DFT results

Task: estimate the r2SCAN+rVV10 result for the (110) surface of B2 MgSc (Pm-3m) (7.6 Å film).
Answer: work function 3.99 eV

Q: What does PBEsol give for the (10-10) surface of 1T-NiTe2 (P-3m1) (6.6 Å film)?
A: The work function is 4.96 eV.
As measured, NiTe2 (P-3m1) has a work function of 4.5 eV (single crystal, (0001) face, 300 K, low-energy cutoff in two-photon photoemission).

Task: estimate the PBE result for the NbTiO$_4$ (010) surface (Cmmm) (t$_{film}$ = 13.6 Å).
Answer: work function 4.42 eV

Q: What does PBE+D3(BJ) give for a two-dimensional crystal of SnTiS$_4$ (P2/m) (number of layers: 2) (remark: doubtful)?
A: The work function is 6.35 eV.

Task: estimate the PBE result for the ordered TaAs$_{0.5}$P$_{0.5}$ (010) surface (Imm2) (t$_{film}$ = 10.2 Å).
Answer: work function 4.42 eV

Task: estimate the PBE result for the CuAg$_2$Co (110) surface (P4mm) (t$_{film}$ = 3.8 Å).
Answer: work function 4.55 eV

Q: What does PBEsol give for the Ru$_2$CSi (100) surface (P2$_1$) (t$_{film}$ = 8.8 Å)?
A: The work function is 4.41 eV.

Task: estimate the AM05 result for a (111) slab of molybdenum (thickness: approx. 8 Å).
Answer: work function 3.97 eV

Task: estimate the PBE result for the NiAs-type iron monoselenide (10-10) surface (t$_{film}$ = 6.6 Å).
Answer: work function 5.06 eV
Experiment gives FeSe (P4/nmm) a work function of 5.05 eV (on the (001) face, by laser photoemission, on a cleaved crystal).

Task: estimate the PBE result for the Nb$_2$CN (11-20) surface (P3m1) (t$_{film}$ = 9.9 Å).
Answer: work function 3.83 eV

Q: What does PBEsol give for a (111) film of Fe (about 10 Å thick, with Ru for the outermost Fe) (remark: doubtful)?
A: The work function is 5.29 eV.

Q: What does LDA give for a Bi dopant on a W site (Bi$_{\mathrm{W}}$) in a sheet of tungsten(IV) selenide (site fraction 1/12)?
A: The work function is 5.12 eV.

Q: What does PBE give for the half-Heusler NiHfSi (110) surface (t$_{film}$ = 10.1 Å)?
A: The work function is 4.04 eV.

Q: What does PBEsol give for the Al$_3$Ir (11-20) surface (R-3m) (t$_{film}$ = 5.8 Å)?
A: The work function is 4.43 eV.

Task: estimate the PBEsol result for a (11-20) slab of Si$_3$C (≈8 Å thick, Si → Ge substitution at the outermost Si sites).
Answer: work function 4.46 eV

Task: estimate the PBE result for the MnP-type iridium monosilicide (100) surface (Pnma) (t$_{film}$ = 11.1 Å).
Answer: work function 4.97 eV
In experiments on IrSi (Pnma), the work function is 5.08 eV (photoemission in UHV).